Simulation summary

Tl3SbCl6 (Fm-3m) by PBE → volume 36 Å³ per atom
NaCl-type SnS by PBEsol → volume 24 Å³ per atom [experiment: volume = 24.39 Å³/atom (diffraction)]
tetragonal MnCoNi6 (P4/mmm), +1.6% biaxial strain in the (001) plane by LAK → total magnetic moment per atom 1.3 μB per atom
monoclinic InGa3Al2N6 (Cm), +1% uniaxial strain along [010] by RPBE → hole effective mass m_h* harmonically averaged over directions 0.625 mₑ